Computed values

[PET-OMat-S+D3(BJ) (machine-learned potential)] ordered Ga0.625Al0.375Se [P3m1]: enthalpy of formation = -0.60 eV/atom
[DFT-PBEsol] TiTaAl4 [Amm2]: atomic volume = 15.7 Å^3/atom
[DFT-PBE] Co2Pd5Zn2Ga [C2/m]: enthalpy of formation = -0.25 eV/atom
[WC] CsO (caesium peroxide) [Immm], under uniaxial strain of +3% in the [001] direction, other dimensions fixed: theoretical Eg (direct) = 1.865 eV
[PET-OMat-S (machine-learned potential)] MoSi2-type AlAu2: atomic volume = 16.7 Å^3/atom
[DFT-PBEsol] PbSi2C3 [P6_3mc]: atomic volume = 12.7 Å^3/atom
[DFT-PBEsol] In5GaNAs5 [Cm], -1.5% uniaxial strain along [001]: strain energy Es = 0.963 meV atom⁻¹, uniaxial normal stress (compression negative) = -0.790 GPa
[DFT-PBE] KAs4O6I [P6/mmm]: enthalpy of formation = -1.27 eV/atom
[DFT-r2SCAN] SrTi2B2O7 [R32]: calculated density = 2.768 g/cm^3, ⟨dNN⟩ = 1.586 angstrom, length of lattice vector a = 5.107 angstrom, lattice constant c = 25.26 angstrom, mean distance between the titanium site and the 4 closest atoms = 1.925 angstrom
[DFT (LDA)] Cs2PtBr6 (cesium hexabromoplatinate(IV)) [Fm-3m] (remark: doubtful): harmonic average of the effective mass of holes over crystal directions = 1.555 m_e
[PET-OMat-S (machine-learned potential)] ZrRu3C [Pm-3m], under an applied pressure of 6 GPa: atomic volume = 13.4 Å^3/atom
[DFT-PBEsol] BaCaHfZrO6 [F-43m]: enthalpy of formation = -3.38 eV/atom
[DFT-r2SCAN] Pb2HfZrO6 [P4/mmm]: enthalpy of formation = -2.69 eV/atom
[DFT (LDA)] rock-salt stannous sulfide [Fm-3m]: vL (polycrystal) = 4.576 km/s, isotropic aggregate VS = 2.567 km/s, Debye temperature from elastic constants = 299.0 K [lab value: SnS (Pnma): longitudinal speed of sound 3715 m/s (ultrasonic pulse echo), transverse speed of sound 1701 m/s (ultrasonic pulse echo); SnS (phase not stated): Debye temperature 270 K (80 K)]
[DFT-PBE] SrMgDySbO6 [F-43m]: atomic volume = 14.4 Å^3/atom
[revTPSS] LaLuO3 [P3m1] (remark: doubtful): electron effective mass = 1.61 m_e
[DFT-r2SCAN] wurtzite gallium mononitride: theoretical Eg (direct) = 2.364 eV [lab value: band gap 3.4 eV (wurtzite, optical)]
[DFT (LDA)] CrTaS4 [P-6m2], +4.5% biaxial strain in the (0001) plane, other dimensions held: theoretical band-gap energy = 0.00 eV
[r2SCAN+rVV10] ZnSnS2 [P4/nmm], at 2 GPa: atomic volume = 22.5 Å^3/atom
[PET-OMat-S (machine-learned potential)] Ge2Si [C2/m], under an applied pressure of 4 GPa: lowest zone-center optical phonon frequency (negative if imaginary) = 82.72 cm^-1
[DFT-PBEsol] NiPtAg2Cu4 [P4/mmm]: length of lattice vector a = 4.264 angstrom, lattice constant c = 11.42 angstrom, calculated density = 11.57 g/cm^3, ⟨dNN⟩ = 2.552 angstrom
[DFT-PBEsol] Ru3Pd2Ge2Si3 [Cmmm]: atomic volume = 13.4 Å^3/atom
[DFT-PBEsol] ordered Zr0.5Ti0.5H2 [C2/m], biaxial ε∥ = -2%, (001) plane: atomic volume = 7.9 Å^3/atom
[HSE06@PBE] ordered ZnSe0.25Te0.75 [Pm]: theoretical Eg (direct) = 1.717 eV
[PBE+D3] GaIn2 [I4/mmm]: theoretical band-gap energy = 0.00 eV
[MACE-MPA-0 (machine-learned potential)] Li2TaNbO6 [Cm]: K0 = 136 GPa
[DFT-PBEsol] MnGaAlS4, sheet (remark: doubtful: it includes the strain energy of another functional's geometry): enthalpy of formation = -0.65 eV/atom
[MACE-MPA-0 (machine-learned potential)] CdB2HfO6 [R-3] (remark: without LO-TO splitting): top zone-centre optical mode = 1167 cm^-1
[DFT-PBE] Pr4Fe3B6 [R-3m]: atomic volume = 14.9 Å^3/atom
[AM05] In2GaAlAs4 [P-42m]: enthalpy of formation = -0.30 eV/atom
[DFT-PBE] LuVHg [Fmm2] (remark: doubtful: so small a gap may close between the k-points): theoretical band-gap energy = 0.02 eV
[PET-OMAD-S (machine-learned potential)] AgSn2 [P6/mmm]: atomic volume = 23.3 Å^3/atom